Calculated properties

Sn2NbSe3S3 (Cm) by r2SCAN+D3(BJ)-ATM -> atomic volume 24.4 Å3/atom
Cr6ZrGe6 (10-11) (P6/mmm), film 11.5 angstroms in thickness by PET-OMat-S (machine-learned potential) -> surface energy σ 1.55 J/m²
Sr2GeAsSb (P-1) by r2SCAN -> average DOS within approximately ±0.2 eV of the Fermi level 0.116 states/eV per atom
TlBr (P63/mmc), Hg substituting for Tl, 1 in 18 by r2SCAN -> calculated largest gap near EF 1.360 eV, calculated ε(lowest unoccupied) − ε(highest occupied) 0.436 eV; vs experiment: undoped TlBr (Pm-3m): band gap = 2.68 eV
SnGaTe (R-3m), 2D sheet, 2-layer-thick film by vdW-DF3-opt1 (remark: doubtful) -> workfunction 4.54 eV
Si3C2Ge (Pmn21) by PBEsol -> atomic volume 12.8 Å3/atom
Ga2ZrHf (I-4m2) by PBEsol -> bulk modulus 129 GPa
CoTi3Zr3SeS (P-6) by WC -> calculated band gap Eg 0.00 eV
Cu4Sr4SOSe2F4 (I4mm) by r2SCAN (remark: doubtful) -> orientationally averaged effective hole mass (harmonic average) 1.037 m0
YMg4Ca5 (101) (P4/mmm), film 15.2 angstroms in thickness by HSE12s -> average DOS within approximately ±0.2 eV of the Fermi level 0.921 states/eV per atom
AlInS2 (I4/mcm) by r2SCAN+SOC -> average DOS within approximately ±0.4 eV of the Fermi level 0.083 states/eV per atom
CuCr2Te4 (I41/amd) by LDA -> average DOS within approximately ±0.4 eV of the Fermi level 0.321 states/eV per atom, DOS spin polarization near EF 43.40 %, maximum local spin moment 3.140 μB; vs experiment: CuCr2Te4 (spinel, Fd-3m): ordered moment = 1.982 μB (for Cr, 298 K, B site)
Ga2Rh4La3 (010) (C2/m), film 4.2 angstroms in thickness by r2SCAN -> workfunction 3.22 eV
Zn3CdMgO5 (Cm), neutral cadmium antisite on the zinc site (site 3 of 3), relative to the pure elements, supercell of 30 atoms by PBEsol -> defect formation energy 1.09 eV
Nb5TiC6 (C2/m), (010) surface, 14.1 Å film by HSE06 (remark: doubtful: it includes the strain energy of another functional's geometry) -> surface energy σ 3.44 J/m²
delafossite AlAgO2 (R-3m) by ωB97X -> calculated largest gap near EF 7.934 eV, calculated ε(lowest unoccupied) − ε(highest occupied) 7.934 eV; vs experiment: optical gap = 3.6 eV (powder, diffuse reflectance)
NbZr2HfN4 (11-20) (R3m), film 4.8 angstroms in thickness by r2SCAN -> surface energy σ 2.75 J/m²
ZnSr2Ba (110) (P4/mmm), film 8.4 angstroms in thickness by optB88-vdW -> calculated band gap Eg 0.00 eV
AuPd2Ba (R-3m) by PBEsol -> E_form -0.48 eV per atom
AgCsBr2 (001) (P4/nmm), film 10.1 angstroms in thickness by r2SCAN -> calculated band gap Eg 2.60 eV
AlAuClBr3 (P1) by rVV10 (remark: without LO-TO splitting) -> maximum zone-center phonon frequency (no LO-TO splitting) 481 cm-1
PbCaSr (Pnma), substitutional indium impurity at the lead site, site fraction 1/8 by r2SCAN -> length of lattice vector a 8.439 Å, unit cell dimension b 5.243 Å, cell length c 9.713 Å, average bond length at the dopant site (9 nearest neighbors) 3.479 Å, volume change per atom 0.237 %
RuNb2 (P-3m1), neutral niobium vacancy (next to 3 Nb and 5 Ru), 54-atom supercell, Ru-rich conditions by r2SCAN+SOC -> defect formation energy 2.77 eV
Al3FeLa3Si2 (P-62m) by r2SCAN -> atomic volume 21.7 Å3/atom
SnAgBaNaSe4 (100) (I-4), film 11.1 angstroms in thickness by mBEEF (remark: doubtful: it includes the strain energy of another functional's geometry) -> surface energy σ 0.23 J/m²
NiPdY4 (001) (C2/c), film 5.1 angstroms in thickness by PBEsol -> average DOS within approximately ±0.2 eV of the Fermi level 1.116 states/eV per atom
Al2Zn4AgCuSe8 (Cm) by LDA -> calculated band gap Eg 0.00 eV
MnP-type PtSi by PBEsol -> average DOS within approximately ±0.2 eV of the Fermi level 0.223 states/eV per atom
HfAgYS4 (Imma) by PET-OMat-S (machine-learned potential) -> E_form -1.47 eV per atom
MnMgBr6 (P-1) by r2SCAN (remark: doubtful) -> electron effective mass 1.13 m0
Al2InScN4 (C2/m), substitutional cadmium impurity at the aluminum site, site fraction 1/8 by r2SCAN -> net magnetic moment of the simulation cell (spin only) 1 μB, maximum local spin moment 0.138 μB
Ta2CoMnCa4O12 (P-1) by r2SCAN -> E_form -2.95 eV per atom